{"formula": "NiCr2O4", "sg": "I41/amd", "measured": "a = 5.79, c = 8.546 Å (tetragonal distorted spinel, powder, 100 K, synchrotron XRD)", "xc": "DFT (PBEsol)", "remark": "doubtful: the cells may be in different spin or electronic states, so their differences needn't come from the stated change", "unit cell dimension a [Å]": 5.806, "lattice constant c [Å]": 8.210}
{"formula": "Ca₆Sn₂NF", "sg": "I4/mmm", "xc": "DFT (r2SCAN)", "unit cell dimension a [Å]": 6.916, "lattice constant c [Å]": 9.780}
{"formula": "rhombohedral Al4C3", "sg": "R-3m", "case": "Te substituting for Al (site 1 of 2), 1 in 16", "xc": "DFT (r2SCAN)", "unit cell dimension a [Å]": 3.392, "lattice constant c [Å]": 25.72, "mean dopant-site bond length (CN = 4) [Å]": 2.252, "per-atom volume change ΔV/V_0 [%]": 4.789}
{"formula": "PdTeI₂", "sg": "P2₁/m", "xc": "r²SCAN+D3(BJ)", "unit cell dimension a [Å]": 7.005, "cell parameter along the b axis [Å]": 4.027, "lattice constant c [Å]": 9.344, "D_calc [g/cm^3]": 6.580, "mean nearest-neighbour distance [Å]": 2.787, "avg. distance from Te to its 3 NNs [Å]": 2.685}
{"formula": "PbSn₄Te₅", "sg": "I4/m", "xc": "DFT (r2SCAN)", "unit cell dimension a [Å]": 10.13, "lattice constant c [Å]": 6.405, "D_calc [g/cm^3]": 6.671, "mean nearest-neighbour distance [Å]": 3.176, "avg. distance from Sn to its 6 NNs [Å]": 3.195}
{"formula": "SrMg2PtIn", "sg": "I4mm", "xc": "DFT (r2SCAN)", "unit cell dimension a [Å]": 4.430, "lattice constant c [Å]": 12.61, "D_calc [g/cm^3]": 5.988, "mean nearest-neighbour distance [Å]": 2.841, "min. internuclear distance [Å]": 2.699}
{"formula": "BaAu₃Ge", "sg": "C2/m", "case": "Ni on the Au site (4-fold site), 1 out of 18", "xc": "DFT (r2SCAN)", "unit cell dimension a [Å]": 9.118, "cell parameter along the b axis [Å]": 9.186, "lattice constant c [Å]": 5.538, "mean dopant-site bond length (CN = 4) [Å]": 2.579, "per-atom volume change ΔV/V_0 [%]": -1.332}
{"formula": "La₂YLuO₆", "sg": "P2₁/c", "case": "S on the O site (site 2 of 3), dopant: S, 4.17%", "xc": "hybrid DFT (HSE06)", "unit cell dimension a [Å]": 5.897, "cell parameter along the b axis [Å]": 6.130, "lattice constant c [Å]": 10.33, "mean dopant-site bond length (CN = 3) [Å]": 2.589, "per-atom volume change ΔV/V_0 [%]": 2.699}
{"formula": "Zr3Pt5", "sg": "P4/mmm", "case": "Hf substituting for Zr (14-fold site), 1 in 12", "xc": "DFT (r2SCAN)", "unit cell dimension a [Å]": 3.496, "lattice constant c [Å]": 11.63, "mean dopant-site bond length (CN = 14) [Å]": 3.053, "per-atom volume change ΔV/V_0 [%]": -0.157}
{"formula": "Y₂PtNi₃Si₄", "sg": "P-4m2", "xc": "DFT (r2SCAN)", "unit cell dimension a [Å]": 3.969, "lattice constant c [Å]": 9.633}
{"formula": "CuV₂F₁₂", "case": "nanosheet", "xc": "hybrid DFT (HSE06)", "unit cell dimension a [Å]": 5.290, "cell parameter along the b axis [Å]": 5.265, "separation of the outermost nuclei along the surface normal [Å]": 7.078}
{"formula": "ZrSn₃S₄Se₄", "sg": "Cm", "case": "Al on the Sn site (next to 2 S and 4 Se), 1 out of 6", "xc": "DFT (r2SCAN)", "unit cell dimension a [Å]": 13.10, "cell parameter along the b axis [Å]": 7.395, "lattice constant c [Å]": 7.582, "mean dopant-site bond length (CN = 6) [Å]": 2.554, "per-atom volume change ΔV/V_0 [%]": -2.378}
{"formula": "Ag₃Cu₂Al", "sg": "P3m1", "xc": "DFT (r2SCAN)", "unit cell dimension a [Å]": 2.833, "lattice constant c [Å]": 13.11}
{"formula": "MnTeMoO₆", "case": "N on the O site (3-fold site) in a sheet, 1 out of 24", "xc": "DFT (PBEsol)", "remark": "not the ground state", "unit cell dimension a [Å]": 5.000, "cell parameter along the b axis [Å]": 5.316, "separation of the outermost nuclei along the surface normal [Å]": 7.635, "mean dopant-site bond length (CN = 3) [Å]": 1.995, "areal strain based on area per atom [%]": -0.475}
{"formula": "Tl2ReBr6", "sg": "C2/m", "xc": "r²SCAN+rVV10", "remark": "not the ground state", "unit cell dimension a [Å]": 12.49, "cell parameter along the b axis [Å]": 7.216, "lattice constant c [Å]": 6.059, "D_calc [g/cm^3]": 6.536, "mean nearest-neighbour distance [Å]": 2.697, "∠(a, c) of the conventional cell [deg]": 90.58}
{"formula": "Rb2BaO2", "sg": "C2/m", "case": "La substituting for Ba, 1 in 7", "xc": "DFT (PBEsol)", "unit cell dimension a [Å]": 6.802, "cell parameter along the b axis [Å]": 3.926, "lattice constant c [Å]": 11.61, "mean dopant-site bond length (CN = 6) [Å]": 2.487, "per-atom volume change ΔV/V_0 [%]": 10.23}
{"formula": "scandium arsenide (ScAs)", "sg": "P6₃/mmc", "xc": "DFT (r2SCAN)", "unit cell dimension a [Å]": 3.866, "lattice constant c [Å]": 12.93}
{"formula": "Sb2Se2Te", "sg": "R-3m", "case": "I substituting for Te, 1 in 7", "xc": "r²SCAN+D3(BJ)", "unit cell dimension a [Å]": 4.146, "lattice constant c [Å]": 29.55, "mean dopant-site bond length (CN = 6) [Å]": 3.311, "per-atom volume change ΔV/V_0 [%]": 1.782}
{"formula": "ScPtGaAl", "sg": "Cmc21", "case": "Ge substituting for Al, 1 in 8", "xc": "DFT (r2SCAN)", "unit cell dimension a [Å]": 4.191, "cell parameter along the b axis [Å]": 9.763, "lattice constant c [Å]": 6.646, "mean dopant-site bond length (CN = 12) [Å]": 2.917, "per-atom volume change ΔV/V_0 [%]": -0.220}
{"formula": "ordered In₀.₄Ga₀.₆P₀.₂As₀.₈", "sg": "Cm", "xc": "DFT (r2SCAN)", "unit cell dimension a [Å]": 7.114, "cell parameter along the b axis [Å]": 20.49, "lattice constant c [Å]": 4.088}
{"formula": "YScTa₂O₈", "sg": "C2", "case": "N on the O site (site 4 of 4), 1 out of 16", "xc": "DFT (r2SCAN)", "unit cell dimension a [Å]": 6.925, "cell parameter along the b axis [Å]": 10.81, "lattice constant c [Å]": 5.016, "average distance from the dopant atom to the nearest neighboring atom [Å]": 1.950, "per-atom volume change ΔV/V_0 [%]": 0.944}
{"formula": "CuBS₂", "sg": "P2₁", "xc": "DFT (r2SCAN)", "unit cell dimension a [Å]": 3.921, "cell parameter along the b axis [Å]": 4.744, "lattice constant c [Å]": 6.795, "D_calc [g/cm^3]": 3.641, "mean nearest-neighbour distance [Å]": 1.921, "∠(a, c) of the conventional cell [deg]": 92.23}
{"formula": "In6Sn", "sg": "R-3", "case": "Cd substituting for Sn, 1 in 5", "xc": "DFT (PBEsol)", "unit cell dimension a [Å]": 13.97, "lattice constant c [Å]": 3.217, "mean dopant-site bond length (CN = 8) [Å]": 3.111, "per-atom volume change ΔV/V_0 [%]": -0.529}
{"formula": "BaPd₄B", "sg": "Pnma", "xc": "DFT (r2SCAN)", "unit cell dimension a [Å]": 6.141, "cell parameter along the b axis [Å]": 5.640, "lattice constant c [Å]": 12.06}